Computed values

| Compound | Space group | Method | Result | expt. |
|---|---|---|---|---|
| LiNiF4 | C2/m | r2SCAN+U | m_h at 18° to [001] 2.4 m_e; m_h at 18° to the (100) plane normal 7.7 m_e; hole eff. mass (b direction) 11 m_e | - |
| VCoRhZn | P4mm | DFT-r2SCAN | density of states at the Fermi level 0.58 per eV per atom | - |
| CrTe2Y6 | P-62m, No. 189 | r2SCAN+rVV10 | electron occupation of the 4d subshell per yttrium atom 2.2; occupied Y 4d band centre relative to E_F -1.47 eV; electron occupation of the 3d subshell per chromium atom 4.9; occupied Cr 3d band centre relative to E_F -1.94 eV; electron occupation of the 5s subshell per tellurium atom 1.6; occupied Te 5s band centre relative to E_F -12.59 eV | - |
| Heusler Pd2SnY | - | DFT-r2SCAN | average volume per atom 19.2 Å³ per atom | volume = 18.96 Å³/atom (diffraction) |
| CaPd4 | Imma, No. 74 | DFT-r2SCAN | abs. cross section per particle volume (small sphere in water, 400–700 nm) 20 μm²/μm³; abs. cross section per particle volume (small sphere in water, 700–1350 nm) 6.0 μm²/μm³ | - |
| CuPtSi | Pnma, No. 62 | DFT-r2SCAN | shortest Pt–Si distance 2.36 Å; shortest Cu–Si distance 2.47 Å | - |
| KO8P2Pt | P-3, No. 147 | DFT-r2SCAN | electron occupation of the 3p subshell per potassium atom 6.0; occupied K 3p band centre relative to E_F -10.87 eV; electron occupation of the 5d subshell per platinum atom 7.4; occupied Pt 5d band centre relative to E_F -4.22 eV; electron occupation of the 3p subshell per phosphorus atom 1.1; occupied P 3p band centre relative to E_F -5.17 eV | - |
| Ba2PaRb3S6 | C2/m, No. 12 | r2SCAN+rVV10 | shortest Pa–S distance 2.68 Å; shortest Ba–S distance 3.14 Å; shortest Rb–S distance 3.28 Å | - |